Calculated properties

| crystal | space group | method | mean atomic volume [A^3/atom] | measured |
|---|---|---|---|---|
| LiCu2Si | Fm-3m | PET-OMat-S (machine-learned potential) | 11.9 | volume 12.04 Å³/atom (diffraction) |
| PtPdAgIn | #47 | optB88-vdW | 17.1 | - |
| Mg$_{3}$BeP$_{2}$N$_{6}$ | #1 | PET-OMAD-S (machine-learned potential) | 10.1 | - |
| SiGe3N4 | Pm | PET-OMat-S (machine-learned potential) | 14.4 | - |